HSE06@PBE run on cadmium bromide, free-standing 2D crystal, two layers, turned 180°, Br over Br finished: calculated band gap = 4.2 eV
HSE06 hybrid DFT run on Li2LaYCu4P4 (P-3m1), 1 + 1 superlattice finished: calculated band gap = 0.0 eV
DFT (PBEsol) run on SSeSn (#7), 2 + 2 superlattice finished: calculated band gap = 1.3 eV; vs expt.: SSeSn (alloy, P-3m1): band gap = 1.59 eV (nanostructure, diffuse reflectance)
PBEsol+DMFT run on CdTi2 (#139) finished: calculated band gap = 0.0 eV
WC run on Nb4SSeTe4 (#8), 1 + 1 superlattice finished: calculated band gap = 0.0 eV
WC run on IrRhW2 (#51), 1 + 1 superlattice finished: calculated band gap = 0.0 eV
HSE06 hybrid DFT run on CCuNSe (#186) finished: calculated band gap = 3.1 eV
DFT (PBEsol) run on AgAuGeO2 (C2/c) finished: calculated band gap = 0.7 eV
HSE06+D3 run on scandium(III) selenide, free-standing 2D crystal, two layers, turned 180°, Se over a deeper Se finished: calculated band gap = 2.3 eV
AM05 run on Ba2HgO4Zn (#10), 1 + 1 superlattice finished: calculated band gap = 2.4 eV
PBEsol+DMFT run on TiVMo2Se4Te4 (P3m1), 2 + 2 superlattice finished: calculated band gap = 0.0 eV
optB86b-vdW run on LiRuSc2 (#225) finished: calculated band gap = 0.0 eV
vdW-DF-cx run on In2Rh (#123) finished: calculated band gap = 0.0 eV
DD-r2SCANH run on chalcopyrite zinc silicon arsenide finished: calculated band gap = 1.8 eV; vs expt.: band gap = 1.7 eV (chalcopyrite, 300 K, direct)
CAM-B3LYP run on Al2SeSBr2 (Pm) finished: calculated band gap = 6.6 eV
rSCAN run on MoRu2W (#123) finished: calculated band gap = 0.0 eV